At the r²SCAN level, NbCoGe [F-43m, #216] shows an εs of 32.

At the PBEsol level, Na2MnSnTe4 [P-4] (remark: doubtful) shows a hole eff. mass (directional harmonic avg.) of 5.135 m0.

At the MACE-MPA-0 (machine-learned potential) level, Cu2GaAlSe4 [I-42m] shows a Hill-averaged shear modulus GH of 25.28 GPa, a polycrystalline Young's modulus (Hill) of 66.68 GPa, an elastic tensor component C11 of 80.25 GPa, an elastic tensor component C12 of 51.28 GPa, an elastic tensor component C13 of 50.83 GPa and an elastic tensor component C33 of 86.18 GPa.

According to PBEsol, AgCuTlInTe4 [I-4, #82] has a bulk modulus of 45 GPa.

According to HSE06, ordered CuIn0.5Ga0.5 [P4/mmm, #123] (keeping the Ir2InGa lattice) has a lowest ω_opt(Γ) (< 0 if imaginary) of 83.28 cm⁻¹.

According to rev-vdW-DF2, Ti2RhAl5 [Cmmm, #65] has a N(E) within ~0.2 eV of EF of 0.583 states/eV per atom.

In the lab, Zr2Ni (I4/mcm) shows a volume of 18.47 Å³/atom (diffraction). At the r²SCAN level, CuAl2-type Zr2Ni shows an average volume per atom of 18 Å³ per atom.

At the PBEsol level, chalcopyrite ZnSiAs2 shows an average volume per atom of 21 Å³ per atom.

According to HSE06, PdO2F [C2221, #20] (keeping the NiO2F lattice) has a N(E) within ~0.2 eV of EF of 0.258 states/eV per atom.

Experimentally, CuSn (P63/mmc) has a volume of 19.33 Å³/atom (diffraction). At the PBEsol level, CuSn [P6/mmm, #191] shows an average volume per atom of 19 Å³ per atom.

At the SCAN level, ScTiW [Imma, #74] (remark: doubtful: it includes the strain energy of another functional's geometry) shows a ΔEf of 0.1 eV/atom.

According to PBEsol, TaZr2C3 [P4/nmm, #129] has a phonon contribution to the basal-plane electrical resistivity at room temperature of 34.81 μΩ-cm, a phonon contribution to the c-axis resistivity at room temperature of 37.65 μΩ-cm, a λep of 0.643 and an electron mean free path λ (300 K) of 5.511 nm.